First-principles data

CsK2Rb2F5 in C2/m was studied in DFT-PBEsol, where its cell volume per atom equals 21.6 A^3/atom.
MgSb2O6 in C2/m was studied in r2SCAN+D3(BJ), where its cell volume per atom equals 12.2 A^3/atom. Experimentally, MgSb2O6 (P42/mnm) has a volume of 10.97 Å³/atom (diffraction).